orthorhombic ZrO2 [Pbcn]; rigid-ion Morse (force field); volume 12.7 Å³/atom [measured: ZrO2 (P21/c): volume 11.88 Å³/atom (diffraction)]